First-principles data

Task: estimate the DFT-PBEsol result for BaFeAsO6 (P312) (at the lattice parameters of BaRuAsO6).
Answer: maximum site-projected spin moment 2.240 μ_B

Task: estimate the DFT-r2SCAN result for Ba2Er2O5 (barium erbium oxide) (C2/m) (+2.25% isotropic strain within the (010) plane).
Answer: maximum site-projected spin moment 2.927 μ_B

Task: estimate the WC result for SrVF6 (strontium vanadium fluoride) (R-3m) (at the lattice parameters of BaVF6).
Answer: maximum site-projected spin moment 0.942 μ_B

Q: What does DFT-HSE06 give for Cd4MnSeTe4 (R3m) (remark: not the ground state)?
A: The maximum site-projected spin moment is 4.674 μ_B.

Q: What does DFT-HSE06 give for Rb2CrBr4 (rubidium chromium bromide) (I4/mmm)?
A: The maximum site-projected spin moment is 3.727 μ_B.

Task: estimate the DFT-HSE06 result for V4SnTe8 (vanadium tin telluride) (F-43m).
Answer: maximum site-projected spin moment 2.148 μ_B

Q: What does AM05 give for Cs2MoOBr5 (I4mm) (+3% biaxial strain in (001), no Poisson relaxation)?
A: The maximum site-projected spin moment is 0.837 μ_B, the strain-induced change in total energy is 3.412 meV per atom and the ⟨σ_∥⟩ (tension positive) is 0.482 GPa.

Task: estimate the DFT-HSE06 result for Cs2MoBr5 (cesium molybdenum bromide) (P4/mmm) (remark: not the ground state; doubtful: two programs disagree under PBEsol).
Answer: maximum site-projected spin moment 2.410 μ_B

Task: estimate the mBJ result for SrMoF6 (strontium molybdenum fluoride) (P312) (+1.6% isotropic strain within the (11-20) plane).
Answer: maximum site-projected spin moment 1.731 μ_B

Q: What does rev-vdW-DF2 give for Sr3Mg2CoO6 (C2)?
A: The maximum site-projected spin moment is 2.382 μ_B.

When MnFeCoSi (F-43m) is measured, the ordered moment is 2.22 μB (polycrystal, for Mn, 295 K, XMCD sum rules).
Task: estimate the vdW-DF-cx result for MnFeCoSi (F-43m).
Answer: maximum site-projected spin moment 2.578 μ_B

Q: What does DFT-HSE06 give for CuNiGe3O8 (Cm) (-2.25% biaxial strain in the (100) plane)?
A: The maximum site-projected spin moment is 1.735 μ_B and the ⟨σ_∥⟩ (tension positive) is -10.84 GPa.

Task: estimate the DFT-r2SCAN result for MnMoN2 (manganese molybdenum nitride) (P63/mmc) (remark: not the ground state).
Answer: maximum site-projected spin moment 4.218 μ_B

Task: estimate the HSEsol result for Ba3NiO4 (barium nickel oxide) (R-3c) ([11-20] axis strained by +2.4%, remaining dimensions unchanged).
Answer: maximum site-projected spin moment 1.486 μ_B, strain-induced change in total energy 4.611 meV per atom and uniaxial tensile stress (negative in compression) 3.282 GPa

Q: What does DFT-HSE06 give for Na2InRhCl6 (R3)?
A: The maximum site-projected spin moment is 1.719 μ_B.

Task: estimate the SCAN+rVV10 result for Ba2IrZnO6 (Fm-3m) (+2% biaxial strain in the (001) plane, other dimensions held) (remark: not the ground state).
Answer: maximum site-projected spin moment 1.510 μ_B

Task: estimate the DFT-r2SCAN result for CoAl4As4Se (R3m).
Answer: maximum site-projected spin moment 2.428 μ_B

Q: What does DFT-r2SCAN give for defect chalcopyrite MnGa2S4 (-1.5% isotropic strain within the (001) plane)?
A: The maximum site-projected spin moment is 4.334 μ_B, the strain-induced change in total energy is 1.632 meV per atom and the ⟨σ_∥⟩ (tension positive) is -0.815 GPa.

Q: What does B1WC give for NiPtF6 (nickel platinum fluoride) (R-3) (-1.5% isotropic strain within the (10-10) plane)?
A: The maximum site-projected spin moment is 1.755 μ_B.

Task: estimate the DFT-HSE06 result for NiGaO3 (nickel gallium oxide) (P63/mmc) (+0.5% isotropic strain within the (11-20) plane).
Answer: maximum site-projected spin moment 1.000 μ_B, strain-induced change in total energy -48.68 meV per atom and ⟨σ_∥⟩ (tension positive) -6.017 GPa

Q: What does vdW-DF-cx give for Li2CrOCl5 (Cm)?
A: The maximum site-projected spin moment is 1.025 μ_B.

Task: estimate the DFT-PBEsol result for MgMnSe2 (magnesium manganese selenide) (Cm) (remark: not the ground state).
Answer: maximum site-projected spin moment 4.320 μ_B and directional harmonic mean hole mass ⟨1/m_h*⟩⁻¹ 0.354 m_e

Experiment gives NiTiO3 (R-3) an ordered moment of 2.25 μB (powder, for Ni, neutron diffraction).
Task: estimate the r²SCAN+rVV10 result for ilmenite-type NiTiO3 (remark: not the ground state).
Answer: maximum site-projected spin moment 1.653 μ_B

As measured, FePd (P4/mmm) has an ordered moment of 2.9 μB (for Fe, neutron diffraction).
Q: What does DFT-HSE06 give for the Fe-Pd compound FePd (Fddd)?
A: The maximum site-projected spin moment is 3.527 μ_B.

Q: What does HISS give for Mn2VO4 (manganese vanadium oxide) (C2/m) (remark: not the ground state)?
A: The maximum site-projected spin moment is 4.238 μ_B.

Task: estimate the HISS result for Mg2VO4 (magnesium vanadium oxide) (C2/m).
Answer: maximum site-projected spin moment 0.854 μ_B

Task: estimate the DFT-r2SCAN result for AgCr2BiCl8 (I422) (remark: not the ground state; doubtful: two programs disagree under PBEsol).
Answer: maximum site-projected spin moment 3.561 μ_B

In experiments on Ni2GeO4 (Fd-3m), the ordered moment is 2.2 μB (cubic, for Ni, 4.2 K).
Q: What does HSE12s give for spinel Ni2GeO4?
A: The maximum site-projected spin moment is 1.793 μ_B.

Task: estimate the PBEsol+SOC result for Na3MnH6 (R-3) (-1.2% biaxial strain in the (11-20) plane).
Answer: maximum site-projected spin moment 2.091 μ_B and largest orbital moment magnitude on any atom 0.042 μ_B

Q: What does HSE06+D3(BJ) give for RuNO2F6 (Cmmm) (at 1.5 GPa)?
A: The maximum site-projected spin moment is 1.877 μ_B.

Q: What does DFT-PBEsol give for BaSr2NiO4 (C2/c)?
A: The maximum site-projected spin moment is 1.233 μ_B.

Task: estimate the DFT-r2SCAN result for Cs2RuBrCl5 (I4mm).
Answer: maximum site-projected spin moment 1.434 μ_B